At the MACE-MPA-0 (machine-learned potential) level, MgCoO2 (Pmn21) (remark: not the ground state) shows a min. optical phonon freq. at Γ (imag. as negative) of 98.99 cm^-1.
Experimentally, Mg0.25Zn0.75O (alloy, wurtzite, P63mc) has a band gap of 3.8 eV (film, 300 K, optical absorption). According to hybrid DFT (HSE06), Zn3MgO4 (Cc) has a computed electronic band gap of 3.08 eV.
According to HSE06@PBE, InGa2N3 (P63mc) (+3% uniaxial strain along [11-20], other dimensions held) has a computed electronic band gap of 1.49 eV.
At the DFT-PBEsol level, SnSi11 (C222) (pressure: 3 GPa) shows a volume of 15.6 Å^3/atom.